Calculated properties

At the PET-MAD-S 1.6 (machine-learned potential) level, rhombohedral ordered AlP₀.₅Sb₀.₅ (R3m, no. 160) (biaxially strained by +0.8% in the (0001) plane) (remark: without LO-TO splitting) shows a highest optical phonon frequency at Γ of 405 cm^-1.

At the SevenNet-l3i5 (machine-learned potential) level, a sheet of ordered VS₁.₅Se₀.₅ (biaxial strain ε_∥ = +2%) shows an E(ε) − E(0) of 8.989 meV/atom and a mean normal membrane stress (tension positive) of 2.324 N/m.

According to LDA, orthorhombic ordered Zr₀.₇₅Ti₀.₂₅N (Imma, no. 74) has a density of states N(E) averaged over approximately E_F ± 0.4 eV of 0.389 states/eV per atom.

At the PBE level, a sheet of SnBiSbTe₄ (ΔL/L_0 = +3% along the in-plane direction orthogonal to a shortest lattice vector, other dimensions clamped) shows a nearest-neighbor distance averaged over all atoms of 3.113 Å, a thickness between the outermost atoms of 11.06 Å, a shortest Sb nearest-neighbour distance of 3.032 Å and a longest center-to-vertex distance in the Sb coordination polyhedron of 3.242 Å.

According to MACE-MPA-0 (machine-learned potential), orthorhombic Ba₂SrTi₃O₉ (Pmm2, no. 25) (under uniaxial strain of +2% in the [010] direction) has a lowest zone-centre optic mode frequency (negative when imaginary) of -209.2 cm^-1.

According to PBEsol, rhombohedral Cs₄MnAs₂Cl₁₂ (R3̄m, no. 166) (under uniaxial strain of -0.75% in the [11̄00] direction) has a unit-cell parameter c of 35.53 Å, a theoretical density of 3.570 g/cm3, a nearest-neighbor distance averaged over all atoms of 2.645 Å, a shortest Cl nearest-neighbour distance of 2.335 Å, a longest center-to-vertex distance in the Cl coordination polyhedron of 2.725 Å and a mean strain normal to the load axis of 0.184 %.

At the PBEsol level, a sheet of In3Se2S (+1.5% biaxial strain in its plane) (remark: doubtful) shows a conduction band minimum below the vacuum level of 4.66 eV.

When unstrained WSi2 (I4/mmm) is measured, the volume is 13.48 Å³/atom (diffraction). According to PBEsol, tetragonal WSi₂ (I4/mmm, no. 139) (biaxially strained by -1.2% in the (001) plane) has a volume of 13.1 Å^3/atom.

According to MACE-MPA-0 (machine-learned potential), orthorhombic Ti₄V₄CN₇ (Amm2, no. 38) has a lowest zone-centre optic mode frequency (negative when imaginary) of 75.11 cm^-1.

According to PBE, monoclinic IrNi₃Ge₂Si₂ (Pm, no. 6) (under biaxial strain of +3% in the (001) plane, other dimensions fixed) has a theoretical VBM–CBM gap of 0.00 eV.

When Sb (P63/mmc) is measured, a = 3.33, c = 5.23 Å (diffraction). When Sb (R-3m) is measured, the density is 6.62 g/cm³ (as-cast). At the PBE level, hexagonal Sb (P6₃/mmc, no. 194) shows a theoretical density of 7.356 g/cm3, a nearest-neighbor distance averaged over all atoms of 3.322 Å, a unit-cell parameter a of 3.458 Å, a unit-cell parameter c of 5.310 Å and a minimum nearest-neighbour distance for Sb of 3.322 Å.

At the r2SCAN level, cubic Au₃Ge (Fm3̄m, no. 225) (pressurized to 15 GPa) shows a volume of 16.3 Å^3/atom.

At the PBE+U level, triclinic Mn₂CuTa₂O₈ (P1̄, no. 2) shows a ΔH_f of -2.58 eV/atom.

At the PBEsol level, monoclinic ordered LiGa₀.₅Al₀.₅O₂ (C2/m, no. 12) shows an isotropic shear modulus μ (Hill approximation) of 92.67 GPa, an E_VRH of 227.9 GPa, a ν (Hill average) of 0.230, an aggregate compressional wave velocity V_P of 7.854 km s⁻¹ and a shear sound speed (polycrystalline) of 4.652 km s⁻¹.

According to PET-OMAD-S (machine-learned potential), monoclinic ordered Sn₀.₃₇₅Ge₀.₆₂₅ (Pm, no. 6) (biaxially strained by +0.5% in the (001) plane) has an E(ε) − E(0) of 0.423 meV/atom and a mean in-plane stress σ_∥ (positive = tensile) of 0.484 GPa.

At the LAK level, monoclinic TaNbO₅ (P2/m, no. 10) (biaxially strained by +1% in the (100) plane) shows a m_h* (harmonic average over directions) of 1.780 m_e.

At the HSE06 level, SiGe (P3m1) (at 4 GPa) shows a theoretical smallest direct gap of 1.297 eV.

Experimentally, unstrained Ni3Al (L12, Pm-3m) has a saturation moment per atom of 0.0575 μB. At the PBEsol level, gamma′-Ni₃Al (under uniaxial strain of +1.6% in the [001] direction) shows a magnetic moment per atom of 0.17 μB per atom.

At the HSE06 level, a sheet of SnS shows a theoretical VBM–CBM gap of 1.89 eV.

At the HSE06@PBE level, tetragonal ordered Mg₀.₇₅Zn₀.₂₅O (P4/mmm, no. 123) shows a theoretical VBM–CBM gap of 4.79 eV.

According to PBEsol, rhombohedral GeTi₃O₈ (R3m, no. 160) (biaxially strained by +2.4% in the (0001) plane) has a strain perpendicular to the (0001) plane of -2.893 %.

At the PET-OMat-S (machine-learned potential) level, monoclinic GeSiN₂O (Cm, no. 8) (biaxially strained by -1% in the (001) plane) shows a lowest zone-centre optic mode frequency (negative when imaginary) of 202.9 cm^-1.

According to PBEsol, orthorhombic ordered InSe₀.₁₂₅S₀.₅Te₀.₃₇₅ (Cmm2, no. 35) (under uniaxial strain of -1.5% in the [001] direction) has a theoretical VBM–CBM gap of 0.00 eV.

At the bond-order (force field) level, wurtzite CdTe (P63mc) (+2% biaxial strain in the (11-20) plane) shows an E(ε) − E(0) of 5.326 meV/atom and a mean in-plane stress σ_∥ (positive = tensile) of 1.244 GPa.